Computed values

Within PET-OMAD-S+D3(BJ) (machine-learned potential), wurtzite InSb is found to have a volume of 33.3 Å³/atom. In experiments on InSb (F-43m), the volume is 34.12 Å³/atom (diffraction).
the strontium vanadium chromium oxide Sr₅VCr₄O₁₄ (space group No. 164) was studied in PBE+U, where its volume equals 13.6 Å³/atom.